- Cd₄MgHgSe₄Te₂ [Pmn2₁, orthorhombic], 2/2 SL: r²SCAN E_f -0.7 eV atom⁻¹
- ordered GaP₀.₅Sb₀.₅ [C2/m, monoclinic]: HSE (remark: doubtful: it includes the strain energy of another functional's geometry) E_f 0.0 eV atom⁻¹
- ordered Ba₀.₅Sr₀.₅AuP [I4̄m2, tetragonal], 1/1 SL: r²SCAN E_f -1.0 eV atom⁻¹
- Sc2TaNbN4 [P3m1], 3 + 3 superlattice: HSE E_f -1.7 eV atom⁻¹
- A15 niobium-three-tin: HSE E_f -0.3 eV atom⁻¹ [measured: NbSn0.3333 (alloy, Pm-3n): formation enthalpy = -21.59 kJ/mol (298 K, Knudsen effusion mass spectrometry at high temperature)]
- Ni3Sn [Pmmn]: MACE-MPA-0 (machine-learned potential) E_f -0.2 eV atom⁻¹ [measured: Ni3Sn (P63/mmc): formation enthalpy = -97.3 kJ/mol, or -0.252 eV/atom (298 K)]
- molybdenum diphosphide [Cmc2₁, orthorhombic]: r²SCAN E_f -0.6 eV atom⁻¹
- TiPdGe [Pnma, orthorhombic]: LAK (remark: doubtful: it includes the strain energy of another functional's geometry) E_f -0.6 eV atom⁻¹